formula & space group & case & theory & remark & result & experiment \\
\hline
Y$_{2}$Ir$_{4}$RhB$_{4}$ & Fmmm & Ni incorporated on the Ir sublattice (NiIr) (site 1 of 2), 1 in 12 & r2SCAN & - & a-axis lattice constant 5.436 Å; b 9.715 Å; c 11.34 Å; mean distance between the dopant and its 4 nearest neighbours 2.181 Å; ΔV/V (per-atom volumes) -0.703 % & - \\
PdSe & P4$_{2}$/m & Ge incorporated on the Se sublattice (GeSe), 1 in 16 & r2SCAN-L & - & N(E) within ~0.4 eV of E$_{F}$ 0.345 states/eV per atom & - \\
Cd$_{2}$Zn$_{2}$S$_{3}$Se & R3m & (11$\bar{2}$0)-oriented surface, 4.0 Å film & r2SCAN & - & valence band maximum below the vacuum level 6.21 eV & - \\
CoNiGe4 & Fmmm & Si substituting for Ge, 1 in 16 & HSE06 & - & substitution energy E$_{sub}$ -0.24 eV & - \\
Mg$_{2}$WRh$_{3}$ & P4/mmm & neutral interstitial O (O$_\text{i}$), 24-atom cell, from the pure elements & optB86b-vdW & doubtful: it includes the strain energy of another functional's geometry & E$_{form}$ -2.24 eV & - \\
Sn$_{3}$Ge$_{5}$Se$_{2}$Te$_{6}$ & Cm & - & M06-SX & - & calculated largest spacing between adjacent energy levels near the Fermi level 0.542 eV; calculated energy separation between the highest filled and lowest empty states 0.542 eV & - \\
Sc$_{2}$Ni$_{12}$P$_{7}$ & P$\bar{6}$ & neutral missing Sc atom (VSc) (18-fold site), 42-atom cell & r2SCAN & - & N(E) within ~0.4 eV of E$_{F}$ 0.534 states/eV per atom & - \\
B20 NiSi & P213 & Cr substituting for Si, 1 in 16 & HSEsol & - & N(E) within ~0.4 eV of E$_{F}$ 0.208 states/eV per atom; spin polarization P close to the Fermi level 0.69 %; cell spin magnetic moment 4.619 μB; highest spin moment of any atom 3.598 μB & - \\
Mg$_{3}$PtPd$_{2}$Ga$_{3}$ & P$\bar{6}$2m & (10$\bar{1}$0)-oriented surface, 18.0 Å film & r2SCAN & - & surface energy σ 1.26 J/m^2 & - \\
TiAu$_{3}$Zn$_{3}$ & R$\bar{3}$ & (10$\bar{1}$1)-oriented surface, 11.0 Å film & HSE06 & doubtful: it includes the strain energy of another functional's geometry & surface energy σ 1.03 J/m^2 & - \\
Mn$_{4}$FePtNi$_{4}$ & P4mm & (1 1 0)-oriented surface, 8.2 Å film & r2SCAN & - & magnetic moment 2.22 μB per atom & - \\
YPt$_{2}$Zn & P4/mmm & neutral Pt-on-Zn antisite defect (PtZn), 32-atom cell, from the pure elements & PET-MAD-S 1.6 (machine-learned potential) & - & E$_{form}$ 0.26 eV & - \\
In$_{2}$PSb & Ima2 & - & r2SCAN+SOC & doubtful: it includes the strain energy of another functional's geometry & ΔH$_{f}$ -0.25 eV per atom & - \\
Hf$_{5}$Si$_{4}$ & P$\bar{3}$1m & neutral missing Si atom (VSi) (8-fold site), 54-atom cell & r2SCAN & - & average displacement of first-nearest-neighbor atoms away from the defect site -0.036 Å; maximum host-atom displacement 0.077 Å & - \\
CsK$_{2}$ScP$_{2}$O$_{8}$ & P$\bar{3}$m1 & Sr incorporated on the K sublattice (SrK), 1 in 4 & rev-vdW-DF2 & doubtful: it includes the strain energy of another functional's geometry & substitution energy E$_{sub}$ 0.75 eV & - \\
Ag$_{3}$ZnIn$_{3}$ & P6$_{3}$/mmc & (0001)-oriented surface, 6.7 Å film & PET-OMAD-S (machine-learned potential) & - & surface energy σ 0.80 J/m^2 & - \\
Y$_{2}$Ni$_{4}$SnGe$_{3}$ & P$\bar{4}$m2 & - & rVV10 & - & N(E) within ~0.4 eV of E$_{F}$ 0.580 states/eV per atom & - \\
Rb$_{2}$AgPS$_{4}$ & P$\bar{1}$ & neutral missing S atom (VS) (site 2 of 4), 32-atom cell, from the pure elements & PET-MAD-S 1.6 (machine-learned potential) & - & E$_{form}$ 1.83 eV & - \\
VZnHgGa & Pmmm & - & LDA & - & mean atomic volume 14.8 A^3/atom & - \\
MgTe & R$\bar{3}$m & freestanding sheet, 2 layers & HSE06+D3 & - & calculated smallest valence-to-conduction band gap at the same k-point 3.633 eV & bulk MgTe (F-43m): band gap = 3.5 eV (quoted in the Experimental column of Table 1) \\
VAl$_{12}$ & Im$\bar{3}$ & - & PET-OMat-S (machine-learned potential) & - & bulk elastic modulus 79 GPa & - \\
AuAlSe$_{2}$ & I$\bar{4}$2d & - & SCAN & - & mean atomic volume 23.9 A^3/atom & - \\
La$_{4}$BiP$_{2}$Te & P2/m & - & HSE06 & - & N(E) within ~0.4 eV of E$_{F}$ 0.281 states/eV per atom & - \\
Ba2Mn2As2O & C2/m & neutral O vacancy, 28-atom cell & r2SCAN & - & calculated largest spacing between adjacent energy levels near the Fermi level 0.772 eV; calculated energy separation between the highest filled and lowest empty states 0.772 eV & - \\
HfTiSi$_{4}$ & Pmma & (1 0 0)-oriented surface, 9.0 Å film & r2SCAN+SOC & - & calculated bandgap 0.00 eV & - \\
MgY$_{5}$Sc$_{4}$ & P4/mmm & (1 1 0)-oriented surface, 7.3 Å film & HSE06 & doubtful: it includes the strain energy of another functional's geometry & surface energy σ 1.06 J/m^2 & - \\
BaPtPdIn$_{2}$ & P4/nmm & neutral native Ba interstitial (Ba$_\text{i}$), 30-atom cell, from the pure elements & MACE-MPA-0 (machine-learned potential) & doubtful & E$_{form}$ 2.49 eV & - \\
MgCN$_{2}$ & R$\bar{3}$m & (11$\bar{2}$0)-oriented surface, 9.8 Å film & BLYP & - & valence band maximum below the vacuum level 5.27 eV & - \\
Ti2Mo2Rh & I4/mmm & - & PET-OMat-S (machine-learned potential) & - & bulk elastic modulus 193 GPa & - \\
YNiGa & Pnma & (010) surface, 8.5 Å film & r2SCAN & - & work function 3.74 eV & - \\
V$_{3}$AsN & Cmcm & (1 1 0)-oriented surface, 11.7 Å film & optB88-vdW & doubtful: the cells may differ in a second way, such as a distortion that only some of them made, so their differences needn't come from the stated change & N(E) within ~0.2 eV of E$_{F}$ 0.744 states/eV per atom & - \\
MnFeGe & P$\bar{6}$2m & neutral missing Mn atom (VMn), 27-atom cell & PBEsol & - & N(E) within ~0.4 eV of E$_{F}$ 0.876 states/eV per atom; spin polarization P close to the Fermi level -15.87 %; cell spin magnetic moment 37.58 μB; highest spin moment of any atom 2.953 μB & - \\